First-principles data

| Compound | Symmetry | Case | experiment | Method | Remark | Calculated lowest direct bandgap [eV] |
|---|---|---|---|---|---|---|
| CaCo2S4 | Fd-3m | - | - | LDA (VWN) | - | 0.740 |
| KI | Pm-3m, no. 221 | +2.4% biaxial strain parallel to (110) | unstrained KI (Fm-3m): optical gap 5.8 eV (lowest absorption peak) | HSE06@PBE | - | 4.550 |
| AlCl3 | C2/m, no. 12 | +0.75% biaxial strain parallel to (001) | - | HSE | - | 6.672 |
| Mg3ZnO4 | P4/mmm, no. 123 | - | - | DFT-LDA | - | 3.842 |
| Cd3S2Se | P3m1 | -1% biaxial strain in the (0001) plane | - | PBE0@PBE | - | 2.207 |
| Al2PSb | P-4m2, no. 115 | - | - | HSE | - | 1.274 |
| NaFeN | P63mc, no. 186 | -0.5% biaxial strain parallel to (10-10) | - | r²SCAN | - | 0.951 |
| SrSe2 | I4/mcm, no. 140 | - | - | r²SCAN | - | 1.886 |
| Hf3ZrO8 | C222, no. 21 | - | - | LAK | - | 4.987 |
| WS2 | - | 2D form, +2% in-plane biaxial strain | - | r²SCAN | - | 1.669 |
| Na3V6N11 | P4bm, no. 100 | +2.4% biaxial strain parallel to (100) | - | r2SCAN0 | - | 2.839 |
| ScCu3Se3 | R-3 | at 10 GPa | - | vdW-DF | - | 0.955 |
| GeBiSb3Te7 | P3m1, no. 156 | +3% biaxial strain parallel to (0001) | - | GW (G0W0@PBEsol) | doubtful: the step to a band edge, which was taken from another method's bands, may not hold here | 0.205 |
| In2O3 | P-3m1 | - | In2O3 (bixbyite, Ia-3): band gap 2.9 eV | GGA-PBE | - | 0.435 |
| Sr2TiPbO6 | P4/mmm, no. 123 | - | - | SCAN | - | 1.456 |
| CdSn5O6 | P4mm, no. 99 | in the MgSn5O6 lattice | - | HSE06@PBE | - | 1.594 |
| K2TaBiO6 | Fm-3m, no. 225 | - | - | HSE | - | 2.173 |
| MgLa2TiO6 | R-3, no. 148 | - | - | HSE | - | 4.927 |
| Be2C | Fm-3m | -2.25% uniaxial strain along [111], other dimensions held | - | HSE06@PBE | - | 4.927 |
| WSeTe | P-6m2, no. 187 | - | - | HSE06@PBE | - | 1.223 |
| WMoO6 | P21/c, no. 14 | - | - | GGA-PBE | - | 0.335 |
| Cs2Sn2Cl3Br3 | P4mm, no. 99 | under uniaxial strain of +0.8% in the [100] direction | unstrained CsSnCl1.5Br1.5 (alloy, Pm-3m): band gap 2.26 eV (diffuse reflectance) | GGA-PBE | - | 0.697 |
| YAlO3 | R32, no. 155 | - | - | HSE06@PBE | - | 6.197 |
| 4H diamond (C) | - | under uniaxial strain of +1.6% in the [0001] direction, other dimensions fixed | unstrained C (diamond, Fd-3m): smallest direct gap 7.02 eV (single crystal, 295 K, type IIb, optical) | B3PW91 | - | 6.914 |
| SrScCuS3 | Cmcm, no. 63 | - | - | HSEsol | - | 2.096 |
| wurtzite InN | P63mc | +1.6% uniaxial strain along [0001] | unstrained InN (P63mc): band gap 0.7 eV (approximate) | HSEsol | - | 0.601 |
| Ba4MgZnAs4 | I222 | - | - | GGA-PBE | - | 0.712 |
| Ca3MgF8 | Cmmm, no. 65 | - | - | revPBE+D3(BJ) | - | 6.820 |
| BaSrHf2O6 | P4/mmm, no. 123 | - | - | HSE06@PBE | - | 5.707 |
| Na6PBi | R-3m, no. 166 | +2.4% biaxial strain parallel to (0001) | - | mBJ | - | 1.096 |
| MgAl2HfO6 | R32 | - | - | DFT-LDA | - | 3.572 |
| YAgTe2 | P-421m | -1% uniaxial strain along [110] | - | GLLB-SC | - | 1.611 |